First-principles data

crystal  symmetry  case  theory  remark  result  experiment
tetragonal SmCuGe  P4/nmm, tetragonal  -  PET-OMat-S (machine-learned potential)  not the ground state  lowest ω$_{opt}$(Γ) (< 0 if imaginary) 90.75 cm-1  -
monoclinic Au$_2$HgSiSSe$_3$  Cm, monoclinic  -  PET-MAD-S 1.6 (machine-learned potential)  -  E$_{form}$ -0.22 eV atom⁻¹  -
orthorhombic Ba$_2$ScBiZr$_2$O$_9$  Cmmm, orthorhombic  -  MACE-MPA-0 (machine-learned potential)  -  lowest ω$_{opt}$(Γ) (< 0 if imaginary) -188.8 cm-1  -
tetragonal Pt$_5$NiGeSi$_2$  I$\bar{4}$m2, tetragonal  -  PET-OMat-S (machine-learned potential)  -  elastic stiffness constant C$_{44}$ 49.44 GPa; Poisson's ratio ν$_H$ in the Hill approximation 0.366; longitudinal sound velocity v$_l$ (polycrystalline) 4.252 km/s; transverse acoustic velocity v$_T$ in polycrystalline form 1.955 km/s; elastic-constant Debye temperature T$_D$ 261.6 K  -
cubic YCoZn$_4$  F$\bar{4}$3m, cubic  -  r2SCAN meta-GGA  -  cell volume per atom 15.2 Å^3/atom  -
trigonal W$_2$Mo$_2$Se$_3$Te$_5$  P3m1, trigonal  -3% biaxial strain in the (0001) plane  r2SCAN+rVV10  -  cell volume per atom 22.7 Å^3/atom  -
hexagonal AlB$_2$  P6/mmm, hexagonal  -  DFT (PBEsol)  -  compression modulus 193 GPa  bulk modulus 170 GPa
orthorhombic Mg$_3$MnO$_4$  Pmmm, orthorhombic  -  PET-OMat-S (machine-learned potential)  -  modulus of rigidity (Hill average) 97.10 GPa; E$_{VRH}$ 238.1 GPa; Poisson's ratio ν$_H$ in the Hill approximation 0.226; longitudinal sound velocity v$_l$ (polycrystalline) 8.358 km/s; transverse acoustic velocity v$_T$ in polycrystalline form 4.972 km/s; elastic-constant Debye temperature T$_D$ 757.2 K  -
tetragonal Tl$_2$SeCl$_4$Br$_2$  I4/mmm, tetragonal  +3% biaxial strain in the (001) plane  HSE06 hybrid DFT  -  a 7.418 Å; c 10.07 Å; ρ 4.730 g/cm^3; average nearest-neighbour interatomic distance 2.710 Å; d$_{min}$(Se–first shell) 2.398 Å; distance from Se to its farthest first-shell neighbor 2.557 Å  -
rhombohedral SrB$_2$PbO$_6$  R$\bar{3}$, rhombohedral  -  BEEF-vdW  -  electron effective mass m* 0.91 m₀  -
trigonal Sc$_2$ZnGeO$_5$  P3m1, trigonal  -  rev-vdW-DF2  -  directional harmonic mean hole mass ⟨1/m$_h$*⟩⁻¹ 2.068 m₀; median energy of optical excitations 6.061 eV  -
CsAuSe2  P4/mbm  at 1 GPa  r2SCAN meta-GGA  -  electron effective mass m* 0.54 m₀  -
monoclinic Ge$_2$SeTe  Cm, monoclinic  -  DFT (PBEsol)  -  compression modulus 46 GPa  Ge2SeTe (alloy, R3m): bulk modulus 43 GPa (synchrotron powder XRD in a diamond anvil cell)
Ag4Al3GaTe8  Cm  -  r2SCAN meta-GGA  -  d$_{min}$(Ag–first shell) 2.735 Å; distance from Ag to its farthest first-shell neighbor 2.841 Å  -
post-aragonite CaCO$_3$  Pmmn, orthorhombic  at 6 GPa  HSE06 hybrid DFT  -  calculated band gap E$_g$ 6.33 eV  -
Al5PSb4  R3m  +1.5% biaxial strain in the (0001) plane  HSE06 hybrid DFT  -  calculated minimum direct band gap 0.875 eV; directional harmonic mean hole mass ⟨1/m$_h$*⟩⁻¹ 0.220 m₀; strain energy E$_s$ 4.863 meV per atom; mean biaxial stress (tension positive) 1.880 GPa  -
hexagonal Ba$_3$As$_2$N  P$\bar{6}$2m, hexagonal  -  PET-OMat-S+D3(BJ) (machine-learned potential)  -  E$_{form}$ -0.78 eV atom⁻¹  -
tetragonal CoCu$_4$  P4$_2$/m, tetragonal  on the lattice of PdCu4  DFT (PBEsol)  -  net spin moment 0.28 Bohr magnetons per atom  -
orthorhombic Zr$_2$MnIr$_2$NiAl$_2$  Fmm2, orthorhombic  -  DFT (PBEsol)  -  near-Fermi-level density of states (DOS, window half-width ≈ 0.4 eV) 0.559 states/eV per atom  -
Zr4GaB  P4/mcc  at 10 GPa  optPBE-vdW  -  cell volume per atom 17.2 Å^3/atom  -
monoclinic CH$_4$N$_2$Te  P2$_1$/c, monoclinic  -  HSE06+BSE  -  binding energy E$_{bind}$ of the lowest momentum-direct exciton 1.500 eV; spectral position of the lowest-energy bright exciton 3.128 eV; n at 589 nm including e–h interaction 1.989  -
monoclinic Rb$_2$Ag$_2$HfTe$_4$  C2/m, monoclinic  -1% biaxial strain in the (001) plane  HSE06 hybrid DFT  -  calculated minimum direct band gap 0.412 eV  -
full-Heusler MnCo$_2$Ge  -  +1.5% biaxial strain in the (001) plane  HSE06 hybrid DFT  -  calculated band gap E$_g$ 0.00 eV  unstrained MnCo2Ge (L21 Heusler, Fm-3m): band gap 0 eV (metallic, no gap)
tetragonal CO$_2$  P4$_2$/mnm, tetragonal  at 2 GPa  rVV10  -  lowest ω$_{opt}$(Γ) (< 0 if imaginary) 127.4 cm-1  -